Cs2Ba3(P2O7)2 [P212121] by optB86b-vdW => enthalpy of formation -2.8 eV atom⁻¹
hexagonal tungsten carbide by B3LYP => enthalpy of formation -0.1 eV atom⁻¹; vs experiment: formation enthalpy = -38.1 kJ/mol (hexagonal, 298 K, error above 10%)
rock-salt thulium arsenide by r2SCAN+D3 => enthalpy of formation -1.8 eV atom⁻¹; vs experiment: formation enthalpy = -72.8 kcal/mol, or -1.58 eV/atom (NaCl structure)
LuCd$_4$O(BO$_3$)$_3$ [Cm] by BLYP => enthalpy of formation -2.1 eV atom⁻¹
griceite (lithium fluoride) by vdW-DF3-opt2 => enthalpy of formation -3.1 eV atom⁻¹; vs experiment: formation enthalpy = -616 kJ/mol (298 K)
hexagonal rhenium diboride [P6$_3$/mmc] by r2SCAN+rVV10 => enthalpy of formation -0.5 eV atom⁻¹
cadmium tetraphosphide [P2$_1$/c] by PBE+D3 => enthalpy of formation -0.1 eV atom⁻¹
CsCu$_2$I$_3$ [Cmcm] by revPBE+D3 => enthalpy of formation -0.5 eV atom⁻¹
CsCl-type ErAu by BLYP => enthalpy of formation -1.0 eV atom⁻¹
lead germanate [P3] by revPBE+D3 (remark: D3 may have made this false) => enthalpy of formation -1.4 eV atom⁻¹
Hf$_3$Si$_2$ [P4/mbm] by r2SCAN+rVV10 => enthalpy of formation -0.9 eV atom⁻¹
hexagonal sodium antimonide by AM05 => enthalpy of formation -0.4 eV atom⁻¹; vs experiment: formation enthalpy = -200 kJ/mol (298 K, thermochemical tables)
Nb2CAs MAX phase [P63/mmc] by revPBE+D3 => enthalpy of formation -0.7 eV atom⁻¹
NiSO4·H2O [C2/c] by r2SCAN+D3 => enthalpy of formation -1.4 eV atom⁻¹
zabuyelite (Li2CO3) [C2/c] by PBE+D3 => enthalpy of formation -2.0 eV atom⁻¹; vs experiment: formation enthalpy = -1200 kJ/mol, or -2.1 eV/atom (thermochemical compilation)
Ba$_3$P$_3$O$_{10}$Cl [Pca2$_1$] by LDA => enthalpy of formation -3.0 eV atom⁻¹
Ag$_2$PdO$_2$ [Immm] by GGA-PBEsol => enthalpy of formation -0.2 eV atom⁻¹
rock-salt uranium monoxide by revPBE => enthalpy of formation -2.1 eV atom⁻¹
niobium pentabromide [P-1] by rev-vdW-DF2 => enthalpy of formation -0.9 eV atom⁻¹; vs experiment: NbBr5 (phase not stated): formation enthalpy = -556.84 kJ/mol (298 K)
orthorhombic yttrium orthoferrite by revPBE => enthalpy of formation -2.3 eV atom⁻¹
MoSi2-type OsAl$_2$ by PET-MAD (a learned potential that was trained on r2SCAN), at its own relaxed structure and not DFT's => enthalpy of formation -0.6 eV atom⁻¹
B2 TiOs [Pm-3m] by PBE+D3 => enthalpy of formation -0.7 eV atom⁻¹
CsSCN [Pnma] by revPBE+D3 => enthalpy of formation -0.5 eV atom⁻¹; vs experiment: formation enthalpy = -50 kcal/mol (298 K, thiocyanate)
WAl$_4$ [Cm] by r2SCAN+rVV10, corrected for spin-orbit coupling => enthalpy of formation -0.1 eV atom⁻¹